First-principles data

[PW91+U] Cu2WS4, free-standing 2D crystal, uniaxially strained in-plane by +2%, normal to a shortest lattice vector: theoretical direct band gap = 1.989 eV
[HSE06@PBE] ordered InGa0.5Al0.5S3 [P-6m2], under 4 GPa: theoretical direct band gap = 1.627 eV
[HSE06@PBE] ZrPtSSe3, sheet: theoretical direct band gap = 1.428 eV
[PBE+D4] Ga6InAlN8 [P-42m], +1% biaxial strain in the (001) plane: theoretical direct band gap = 1.474 eV
[LDA] Sc4In3YN8 [Pm]: theoretical direct band gap = 0.927 eV
[PBEsol+D3(BJ)] ordered GaTe0.25Se0.25S0.5 [P3m1], (0001)-plane biaxial strain: +1.6%: theoretical direct band gap = 0.195 eV
[r²SCAN] SrBiO3 [P2_1/c], +4.5% (001) biaxial strain, out-of-plane dimension fixed: theoretical direct band gap = 1.146 eV
[LDA+SOC] ordered ZrS1.5Se0.5, free-standing 2D crystal, biaxial in-plane strain ε = -0.8%: theoretical direct band gap = 0.922 eV
[r²SCANh] Cu2O [Pn-3m], (111)-plane biaxial strain: +1.2%: theoretical direct band gap = 1.532 eV [observed: unstrained Cu2O (Pn-3m): band gap = 2.2 eV (0 K)]
[r²SCAN] ordered Rb0.5Li0.5F [C2/c]: theoretical direct band gap = 7.343 eV
[HSE06] BiAlS3 [R3c], at 0.5 GPa: theoretical direct band gap = 2.585 eV
[PBE+D3(BJ)] WSSe [R3m]: theoretical direct band gap = 1.812 eV [observed: WSSe (alloy, P63/mmc): optical gap = 1.77 eV (1 layer, micro-photoluminescence peak)]
[PBE] RbYOS [Pmm2]: theoretical direct band gap = 1.538 eV
[PBE] AgAlSeTe [Cc], (001)-plane biaxial strain: -3.6%: theoretical direct band gap = 1.082 eV
[HSE06@PBE] YTaO4 [P-4m2]: theoretical direct band gap = 4.783 eV [observed: YTaO4 (C2/c): band gap = 5.0 eV (transmittance)]
[HSE06@PBE] Ba2InSbTe5 [Cmc2_1]: theoretical direct band gap = 1.412 eV
[HSE06] Al4TeSe2S, sheet: theoretical direct band gap = 2.310 eV
[PBE0] ZnCd2Hg3S3Te3 [Cm], +1% biaxial strain in the (001) plane: theoretical direct band gap = 0.831 eV
[GFN1-xTB (tight binding)] WS2, free-standing 2D crystal, biaxial in-plane strain ε = +2%: theoretical direct band gap = 1.837 eV
[GW (G0W0 from PBE)] B3 BeS, uniaxial strain ∥ [001]: -1.5%: theoretical direct band gap = 7.272 eV
[WC] ordered Cd0.5Mg0.5S0.5Te0.5 [R3m]: theoretical direct band gap = 0.662 eV
[PBE0@PBE] Y2HfSiO7 [Cm], uniaxial strain ∥ [001]: +1%: theoretical direct band gap = 7.352 eV
[PBEsol] MgAgAs-type ScAuSn, uniaxial strain ∥ [001]: -1.5% (remark: doubtful: the gap is so narrow that the bands may be crossed or inverted): theoretical direct band gap = 1.333 eV
[PBE] HfTiGe2O8 [Pm], +0.8% uniaxial strain along [010]: theoretical direct band gap = 3.473 eV
[HSE06] TiO2 [P6_222]: theoretical direct band gap = 5.074 eV [observed: TiO2 (anatase, I41/amd): smallest direct gap = 3.98 eV (experiment quoted from earlier work)]
[PBE] monoclinic HfO2 [P2_1/c]: theoretical direct band gap = 4.186 eV [observed: smallest direct gap = 5.61 eV (monoclinic, powder, 300 K, diffuse reflectance)]
[HSE06] SnSiO4 [Cmmm], -1.5% biaxial strain in the (001) plane: theoretical direct band gap = 4.293 eV
[HSE06@PBE] KLaSn2O6 [Amm2], (010)-plane biaxial strain: -1%: theoretical direct band gap = 3.398 eV
[PBE] rhodochrosite (MnCO3): theoretical direct band gap = 2.458 eV
[PBE+D3(BJ)] B4N3P [Pmm2]: theoretical direct band gap = 1.212 eV
[LAK] In7P4As3 [R3m]: theoretical direct band gap = 0.798 eV
[PBE0] ordered Ga0.5In1.5O3 [R3]: theoretical direct band gap = 3.736 eV